Computed values

TiNbAlC (space group P-3m1) was studied in GGA-PBEsol, where its volume equals 14.0 Å³/atom.
Within r²SCAN, BaAu4Bi4 (space group I4/m) is found to have a lowest optical phonon at the zone centre (negative if imaginary) of 14.83 cm⁻¹.
Within rev-vdW-DF2, SO3 (space group P2_1/c) ([001], [010] shear strain component = +6.75%) is found to have a calculated smallest direct gap of 5.128 eV.
Within HSE, MgZrIn (space group P4/nmm) is found to have a calculated band gap of 0.00 eV.
Within HSE12, Hg3PI3 (space group Pm) is found to have a calculated band gap of 1.82 eV.
Al7N2P2Sb3 (space group R3m) was studied in PET-OMat-S (machine-learned potential), where its lowest optical phonon at the zone centre (negative if imaginary) equals 20.99 cm⁻¹.
CdMn3Se2Te2 (space group R3m) (at 1 GPa) was studied in GGA-PBEsol (remark: not the ground state), where its change in volume equals -2.478 %.
Within GLLB-SC, zinc-blende MgTe is found to have a hole mass (harmonic mean over directions) of 0.499 m_e.
Au2SiSe2S (space group Cmc2_1) was studied in HSE (remark: doubtful: it relaxed to a cell whose proportions differ from the given one's by over 8%), where its volume equals 29.1 Å³/atom.
Within GGA-PBEsol, Ba2TeSe2 (space group I4/mmm) is found to have an electron effective mass of 0.41 m_e.
Sb2S2Se (space group Pnnm) was studied in PET-OMAD-S+D3(BJ) (machine-learned potential), where its volume equals 24.8 Å³/atom.
HfPb (space group Cmcm) was studied in DFT-LDA, where its density of states within about 0.4 eV of the Fermi level equals 0.521 states/eV per atom.
As measured, SrTe (Fm-3m) at ambient pressure has a smallest direct gap of 3.6 eV (optical spectroscopy). CsCl-type SrTe (pressurized to 1 GPa) was studied in DFT-LDA (remark: doubtful: the gap is so narrow that the bands may be crossed or inverted), where its calculated smallest direct gap equals 0.125 eV.
Within GGA-PBEsol, SrPbZrVO6 (space group F-43m) is found to have a magnetic moment of 0.10 μB/atom.
Measurements on AgNCO (Cmcm) at ambient pressure find an optical gap of 4.0 eV (optical). Within r²SCAN+D3(BJ), AgNCO (space group Cmcm) (at 8 GPa) is found to have a calculated band gap of 1.69 eV.
ordered GaSe0.75S0.25 (space group P6_3mc) (pressurized to 6 GPa) was studied in SOGGA11-X, where its calculated smallest direct gap equals 3.845 eV.
ordered Zn0.5Cd0.5Te (space group R3m) was studied in GGA-PBEsol, where its calculated smallest direct gap equals 0.707 eV.
Ru12Al2Ge (space group I4/m) was studied in PET-OMat-S (machine-learned potential), where its formation energy equals -0.04 eV/atom.
BaSrCd2Zn2N4 (space group Amm2) was studied in HSE, where its calculated band gap equals 0.00 eV.
Within GGA-PBEsol, BaMoS4 (space group I4_1/a) is found to have a volume of 27.2 Å³/atom.
ZnCd2Sn3O6 (space group P4mm) (pressurized to 2 GPa) was studied in DFT-LDA, where its calculated smallest direct gap equals 0.685 eV.
YTiNi (space group Pnma) was studied in GGA-PBEsol (remark: without LO-TO splitting), where its highest zone-center phonon equals 259 cm-1.
As measured, Ag2FeGeSe4 (phase not stated) has a formation enthalpy of -228.7 kJ/mol, or -0.2963 eV/atom (298 K, first of two phase regions, EMF of galvanic cells). Ag2FeGeSe4 (space group Pmn21) was studied in PET-OMat-S (machine-learned potential) (remark: not the ground state), where its formation energy equals -0.17 eV/atom.
Sn4PbCdSe6 (space group C2/m) was studied in TPSS, where its formation energy equals -0.50 eV/atom.
Within r²SCAN+rVV10, C4H4GaI3N2 (space group P-1) is found to have an electron effective mass of 4.86 m_e.
Within WC, Ta2NbSiC4 (space group P3m1) is found to have a density of states within about 0.2 eV of the Fermi level of 0.474 states/eV per atom.
Within MS0, Y2Co3RuGe4 (space group P-4m2) (remark: doubtful) is found to have a magnetic moment of 0.10 μB/atom.
Within PET-OMat-S (machine-learned potential), CrN (space group I4/mmm) (-1% biaxial strain in the (110) plane) is found to have an energy relative to the unstrained cell of 2.869 meV/atom and a mean in-plane stress, positive in tension of -5.729 GPa.
Within PET-OMat-S (machine-learned potential), V2Pt3Zn (space group P4/mmm) ((110) in-plane biaxial strain of +1.6%) is found to have an energy relative to the unstrained cell of 5.979 meV/atom and a mean in-plane stress, positive in tension of 4.022 GPa.
Within HSEsol, Ta4Ir (space group I4/m) is found to have a calculated band gap of 0.00 eV.
Within GGA-PBEsol, WAlO4 (space group C2/m) (remark: doubtful) is found to have a hole mass (harmonic mean over directions) of 4.654 m_e.
Within SevenNet-l3i5 (machine-learned potential), TiNb5Al2 (space group P-4m2) is found to have a shear modulus (Hill average) of 52.58 GPa, a Young's modulus (Hill average) of 140.6 GPa, an elastic constant C11 of 221.3 GPa, an elastic constant C12 of 109.3 GPa, an elastic constant C13 of 100.2 GPa and an elastic constant C33 of 228.0 GPa.